formula; space group; system; observed; functional; remark; magnetization M [μB/atom]
Co2NiIn2; R3m; -; -; HSE12; -; 0.90
TaCo2Al; Fm-3m; -1% biaxial strain in the (001) plane; unstrained TaCo2Al (Fm-3m): saturation moment per atom 0.375 μB; BLYP; doubtful: the smearing may have much effect on the result; 0.50